Calculated properties

Within vdW-DF3-opt2, orthorhombic ScNb2B4 (space group No. 71) (remark: doubtful: it includes the strain energy of another functional's geometry) is found to have a formation energy of -0.85 eV per atom.
tetragonal Fe13SnGe2 (space group No. 123) was studied in SCAN+rVV10 (remark: doubtful: it includes the strain energy of another functional's geometry), where its formation energy equals -0.08 eV per atom.
Within PET-OMat-S+D3(BJ) (machine-learned potential), orthorhombic CdHg3S3Se (space group No. 38) is found to have a formation energy of -0.29 eV per atom.
monoclinic Cs4IrS4 (space group No. 12) was studied in r²SCAN (remark: not the ground state), where its formation energy equals -0.96 eV per atom.
monoclinic Hf3ZrSe12 (space group No. 8) was studied in rVV10, where its formation energy equals -0.97 eV per atom.
hexagonal V4ZnAlC2 (space group No. 187) was studied in HSE06 (remark: doubtful: it includes the strain energy of another functional's geometry), where its formation energy equals -0.55 eV per atom.
Within BLYP, orthorhombic MgZn4O5 (space group No. 71) (remark: doubtful: it includes the strain energy of another functional's geometry) is found to have a formation energy of -1.64 eV per atom.
K4HfTi3S8 (space group R-3m) was studied in r²SCAN, where its formation energy equals -1.61 eV per atom.
Within PBEsol, monoclinic La2ZnCd2Ga2 (space group No. 8) is found to have a formation energy of -0.45 eV per atom.
tetragonal Al2SiTe (space group No. 122) was studied in r2SCAN+SOC (remark: doubtful: it includes the strain energy of another functional's geometry), where its formation energy equals -0.20 eV per atom.
tetragonal V7WMo4Pd4 (space group No. 107) was studied in PBEsol, where its formation energy equals -0.17 eV per atom.
tetragonal La2YSn (space group No. 123) was studied in rMS-RPBEl (remark: doubtful: it includes the strain energy of another functional's geometry), where its formation energy equals -0.49 eV per atom.
Within PET-OMAD-S (machine-learned potential), monoclinic Sc4AsTe3Se (space group No. 8) is found to have a formation energy of -1.31 eV per atom.
Within r2SCAN+D3(BJ), SiGe3S4 (space group Cm) is found to have a formation energy of -0.39 eV per atom.
Within WC, tetragonal BSiGeAs (space group No. 81) (remark: doubtful: it includes the strain energy of another functional's geometry) is found to have a formation energy of 0.01 eV per atom.
triclinic Ba4Cu4TeSSe4 (space group No. 2) was studied in LAK (remark: doubtful: it includes the strain energy of another functional's geometry), where its formation energy equals -1.25 eV per atom.
orthorhombic Ta3NbW4 (space group No. 47) was studied in r²SCAN, where its formation energy equals -0.08 eV per atom.
Within LDA, monoclinic Cd3Al2GaAs3Se3 (space group No. 8) (remark: doubtful: it includes the strain energy of another functional's geometry) is found to have a formation energy of -0.46 eV per atom.
tetragonal Y2Sc4InGaC2 (space group No. 139) was studied in r²SCAN, where its formation energy equals -0.77 eV per atom.
hexagonal Ti6GeSi2 (space group No. 189) was studied in PET-OMat-S (machine-learned potential), where its formation energy equals -0.64 eV per atom.
Within PBEsol, Mg6MnO8 (space group Fm-3m) is found to have a formation energy of -2.60 eV per atom.
Within HSE06, CeTi2O6 (space group P-31m) is found to have a formation energy of -3.34 eV per atom. Measurements on CeTi2O6 (C2/m) find a formation enthalpy of -2949 kJ/mol (298 K, oxide melt drop solution calorimetry).
Within PBEsol, ZrTa5Ru6 (space group P2/m) is found to have a formation energy of -0.35 eV per atom.
Within r2SCAN+SOC, Rh2In3 (space group P-3m1) is found to have a formation energy of -0.46 eV per atom.